DFT results

crystal  symmetry  case  method  remark  result  lab value
Cu2ZnSiTe2S2  C2  -  r2SCAN meta-GGA  -  lattice thermal conductivity along a at 300 K by the Boltzmann equation in r2SCAN 5.95 W/(m K); lattice thermal conductivity along b at 300 K by the Boltzmann equation in r2SCAN 5.88 W/(m K); lattice thermal conductivity along c at 300 K by the Boltzmann equation in r2SCAN 5.99 W/(m K); free path beyond which half of the heat is carried at 300 K by the Boltzmann equation in r2SCAN 120.2 nm; mean lattice thermal conductivity with one isotope of each element at 300 K by the Boltzmann equation in r2SCAN 5.99 W/(m K); share of the heat-carrying phonons' scattering that is by four-phonon collisions at 300 K by the Boltzmann equation in r2SCAN 11.7 %  -
Ca6Zn2In  P-62m  -  r2SCAN+rVV10  -  formation energy -0.24 eV/atom  -
GaTiTaO6  P4_2nm  -  r2SCAN with the gap of HSE06, with independent particles  -  film's extinction coefficient k at 532 nm 0.00; film's refractive index n at 532 nm 2.30  -
Ca3AuGe3  Pmmn  -  r2SCAN meta-GGA  -  magnetic moment 0.00 μB/atom  -
rubidium difluoroiodate (RbIO2F2)  Pca2_1  -  HSE06 hybrid DFT  -  computed least direct gap 5.56 eV  -
Y4BS3  Cmmm  -  r2SCAN meta-GGA  -  phonon-limited resistivity at 300 K along the best direction in r2SCAN, with any correction for spin-orbit coupling 22.93 μΩ cm  -
Ag2ZnGeTe4  I-4  -  HSE06 hybrid DFT  -  computed band gap 0.87 eV  -
Y10Ta4O25(1 0 0) surface  Pm  -  r2SCAN+rVV10  may be polar  surface energy 1.83 J/m2  -
Sc2InC MAX phase  -  -  r2SCAN meta-GGA  -  formation energy -0.68 eV/atom  -
α-gallium oxide  R-3c  -  r2SCAN with independent particles and HSE06's gap  -  Abbe number 48.8; spread of the onset of absorption between polarisations 0.05 eV; electronic permittivity by independent particles 3.68; limiting solar efficiency of a film 500 nm thick 0.0 %; absorption coefficient at 589 nm 0.00 per μm  electronic permittivity 3.69 (α, corundum)
MgAl2SiN4  I-42m  -  rev-vdW-DF2  -  volume 10.6 Å³/atom  -
α-bismuth niobate  -  -  HSE06 hybrid DFT  -  computed least direct gap 4.47 eV  BiNbO4 (P-1): optical gap 3.36 eV (at an unstated temperature, by diffuse reflectance, on a polycrystal)
orthorhombic nickel germanide  -  -  r2SCAN meta-GGA  -  bulk modulus 149 GPa  -
TiNb4Mo3  P4/mmm  temperature: 300  PET-MAD, anharmonic (SCPH), static frequency at 300 K, on a structure that the potential relaxed and DFT didn't  -  static frequency of the lowest optical mode at Γ at 300 K by SCPH in a learned potential 52 cm⁻¹  -
Sc3IrO6(0001) surface  R-3  -  r2SCAN meta-GGA  may be polar  surface energy 1.72 J/m2  -
chalcopyrite zinc silicon arsenide  -  temperature: 300, grain: 20, mass of: Si, mass: 65.4  Boltzmann equation in r2SCAN, with Si's mass set to 65.4  -  mean lattice thermal conductivity at 300 K by the Boltzmann equation in r2SCAN, with one element's mass changed 21.89 W/(m K); lattice thermal conductivity in its best direction at 300 K by the Boltzmann equation in r2SCAN, with one element's mass changed 21.93 W/(m K); lattice thermal conductivity in its worst direction at 300 K by the Boltzmann equation in r2SCAN, with one element's mass changed 21.81 W/(m K); ratio of the best direction's lattice thermal conductivity to the worst's at 300 K by the Boltzmann equation in r2SCAN, with one element's mass changed 1.01; mean lattice thermal conductivity with one isotope of each element at 300 K by the Boltzmann equation in r2SCAN, with one element's mass changed 22.42 W/(m K); mean width of the phonons, as a share of their frequency, at 300 K by the Boltzmann equation in r2SCAN, with one element's mass changed 0.55 %  -
CrReO4  C2/m  -  r2SCAN+rVV10  only rough, in a semimetal  ratio of the second-greatest to the greatest of the three principal plasma energies 0.87  -
Co3Ni  P6_3/mmc  -  G0W0 from PBEsol  -  lifetime of electrons at 2 eV by G0W0 from PBEsol 3.0 fs; inelastic mean free path of electrons at 2 eV by G0W0 from PBEsol 2.8 nm; inelastic mean free path of electrons at 5 eV by G0W0 from PBEsol 1.3 nm; lifetime of holes at 2 eV by G0W0 from PBEsol 2.5 fs; inelastic mean free path of holes at 2 eV by G0W0 from PBEsol 0.5 nm; ratio of majority to minority electrons' paths at 2 eV by G0W0 from PBEsol 9.4  -
Y3Ru2Hg  P-3m1  -  r2SCAN+rVV10  -  computed band gap 0.00 eV  -
In2GeS(1 1 0) surface  I-42d  -  r2SCAN meta-GGA  -  surface energy 0.50 J/m2  -
Zr4TcZn3  Im-3m  -  r2SCAN meta-GGA  -  volume 18.2 Å³/atom  -
Nd4Rh2Hg5(1 0 -1) surface  P2/m  -  r2SCAN meta-GGA  -  work function 3.87 eV  -
Y2SiSe  I4_1/amd  temperature: 300  HSE06 hybrid DFT  without scattering by electrons; metallic, and in good metals electrons carry most of the heat; the lattice part leaves out scattering by electrons, so may be too high  lattice thermal conductivity in its best direction at 300 K by the Boltzmann equation in HSE06 22.11 W/(m K); mean lattice thermal conductivity with one isotope of each element at 300 K by the Boltzmann equation in HSE06 21.68 W/(m K); lattice thermal conductivity along a at 300 K by the Boltzmann equation in HSE06 22.11 W/(m K); lattice thermal conductivity along b at 300 K by the Boltzmann equation in HSE06 22.11 W/(m K); lattice thermal conductivity along c at 300 K by the Boltzmann equation in HSE06 18.06 W/(m K)  -
BaCdSe2  Pnma  -  r2SCAN+rVV10 with the gap of HSE06, with independent particles  -  film's extinction coefficient k at 633 nm 0.00; film's refractive index n at 633 nm 2.68  -
Cs2NaBiBr6  Fm-3m  -  r2SCAN+rVV10, without spin-orbit coupling, over all directions  -  electron effective mass 0.47 m_e  -
Nb3GaC  Cmcm  -  r2SCAN meta-GGA  -  volume 14.9 Å³/atom  -
wurtzite InP  P63mc  -  HSE06 hybrid DFT  -  lattice thermal conductivity in its best direction at 300 K by the Boltzmann equation in HSE06 70.85 W/(m K); rise in the lattice thermal conductivity in HSE06 at 300 K with one isotope of each element 0.69 %  -
Ni5InAs  P4/mmm  -  r2SCAN meta-GGA  -  ratio of the second-greatest to the greatest of the three principal plasma energies 0.85; share of sunlight that a flat surface absorbs 36 %; transmittance of daylight through a film 10 nm thick 27 %; plasmonic quality −ε1/ε2 at 633 nm 0.46; reflectance at 633 nm 64 %; contrast of the reflectance between polarisations at 633 nm 0 points  -
CuCdGaS3  Cm  -  HSE06 hybrid DFT  -  static dielectric constant 9.2  -
BaSrSmSbO6(2 1 0) surface  F-43m  -  r2SCAN meta-GGA  may be polar  surface energy 1.34 J/m2  -
ZrTaC2  R-3m  -  DFT (PBEsol)  -  logarithmic mean energy of the phonons that couple 32.8 meV; London penetration depth without defects 40 nm; coherence length without defects 276 nm; spread of the superconducting gap over the Fermi surface 27 %; product of λ and the phonons' mean square energy 1198 meV²  -
VMo2O6  Pmn2_1  -  r2SCAN+U  -  bulk modulus 242 GPa  -